compound, symmetry, case, experiment, functional, cell volume per atom [Å^3/atom]
MgCd3STe3, #160, -, -, PET-OMat-S (machine-learned potential), 33.2
BaSi2, #191, (11-20)-plane biaxial strain: -3%, unstrained BaSi2 (P6/mmm): volume 26.87 Å³/atom (diffraction), r2SCAN meta-GGA, 24.3
Ca3SeC3, #65, +1% strain applied along the [010] axis, -, PBEsol+D4, 20.4
SnSiO4, I-4, -2.4% uniaxial strain along [100], -, DFT-LDA, 15.7